Formula, Space group, Theory, Result, observed
Li10Zn4O9, P42/nmc, r²SCAN, calculated direct band gap 2.96 eV, -
Ba3AlP3, Cmce, r2SCAN+rVV10, calculated direct band gap 0.95 eV, -
Ge4Te3Se, P-1, HSE06, calculated direct band gap 0.92 eV, -
alpha-AgSO4, C2/c, HSE06, calculated direct band gap 1.95 eV, -
CuHgSI, Pna21, HSE06, calculated direct band gap 1.75 eV; calculated energy gap including spin-orbit interaction 1.69 eV, -
Na4TeO5, P-1, HSE06, calculated direct band gap 4.29 eV; calculated energy gap including spin-orbit interaction 4.15 eV, -
Ca3WO6, R-3, r2SCAN+U, calculated direct band gap 3.91 eV, -
SrZn2As2, P-3m1, HSE06, calculated direct band gap 1.10 eV; ρ_calc 5.40 g/cc; E_hull (compound itself excluded from the hull) -96 meV/atom, -
cubic yttrium oxide, -, HSE06, calculated direct band gap 5.68 eV; calculated energy gap including spin-orbit interaction 5.65 eV, "band gap = 5.6 eV (cubic), optical gap = 5.61 eV (polycrystal, Tauc analysis of the UV absorption edge)"
RbAgO, I4/mmm, HSE06, calculated direct band gap 2.85 eV, -
TlIn3S5, C2/m, HSE06, calculated direct band gap 2.65 eV, -
BaAg2Te2, Pnma, HSE06, calculated direct band gap 1.45 eV; calculated energy gap including spin-orbit interaction 1.28 eV, -
orthorhombic LuAP, -, PBE0, calculated direct band gap 8.48 eV; calculated energy gap including spin-orbit interaction 8.45 eV; ρ_calc 8.36 g/cc; E_hull (compound itself excluded from the hull) 14 meV/atom, "density = 8.34 g/cm³ (perovskite, single crystal)"
Al2GeTe, R-3m, HSE06, calculated direct band gap 0.63 eV, -
La2PtO4, Cmce, HSE06, calculated direct band gap 1.95 eV, -
Sr2GaSbO6, I4/m, HSE06, calculated direct band gap 3.24 eV, -
CaMoO3, Pnma, r2SCAN+U, calculated direct band gap 1.29 eV, -
tetragonal rutile tin dioxide, -, HSE06, calculated direct band gap 2.92 eV, "band gap = 3.6 eV (300 K, optical)"
BaGaAlO4, C2, HSE06, calculated direct band gap 5.36 eV; calculated energy gap including spin-orbit interaction 5.36 eV; ρ_calc 4.59 g/cc; E_hull (compound itself excluded from the hull) 10 meV/atom, -
InGa3N4, Cm, HSE06, calculated direct band gap 2.21 eV; ρ_calc 6.39 g/cc; E_hull (compound itself excluded from the hull) 72 meV/atom, "In0.25Ga0.75N (alloy, wurtzite, P63mc): band gap = 2.71 eV (film, spectroscopic ellipsometry)"
AgCO2N3, Pbcm, HSE06, calculated direct band gap 3.98 eV; calculated energy gap including spin-orbit interaction 3.94 eV, -
BiInO4, Cmmm, HSE06, calculated direct band gap 0.78 eV; calculated energy gap including spin-orbit interaction 0.83 eV, -
Ga2Ti2O7, P21/c, HSE06, calculated direct band gap 5.08 eV; calculated energy gap including spin-orbit interaction 5.03 eV, -
wurtzite InN, P63mc, HSE06, calculated direct band gap 0.71 eV; calculated energy gap including spin-orbit interaction 0.71 eV; ρ_calc 6.92 g/cc; E_hull (compound itself excluded from the hull) 74 meV/atom, "band gap = 0.7 eV (wurtzite, 298 K, approximate), band gap = 0.7 eV (300 K, direct), density = 6810 kg/m³ (wurtzite, 300 K)"
BiSiTe3, P-31m, HSE06, calculated direct band gap 1.30 eV, BiSiTe3 (R-3): band gap = 0.25 eV (infrared absorption edge)
Zn3TeSe2, P3m1, HSE06, calculated direct band gap 1.56 eV; calculated energy gap including spin-orbit interaction 1.26 eV, -
La2ScGaO6, P21/c, HSE06, calculated direct band gap 6.15 eV, -
zircon-type cerium(IV) silicate, -, HSE06, calculated direct band gap 3.23 eV; calculated energy gap including spin-orbit interaction 3.09 eV, -
NaLi2Bi, Fm-3m, HSE06, calculated direct band gap 1.13 eV; calculated energy gap including spin-orbit interaction 0.21 eV, -
KSbClF3, Pbca, PBE0, calculated direct band gap 6.53 eV; ρ_calc 3.39 g/cc, density = 3.5 g/cm³ (measured density)
talc (Mg3Si4O10(OH)2), P-1, HSE06, calculated direct band gap 7.30 eV, -
BaCa(O2)2, P-1, HSE06, calculated direct band gap 4.60 eV, -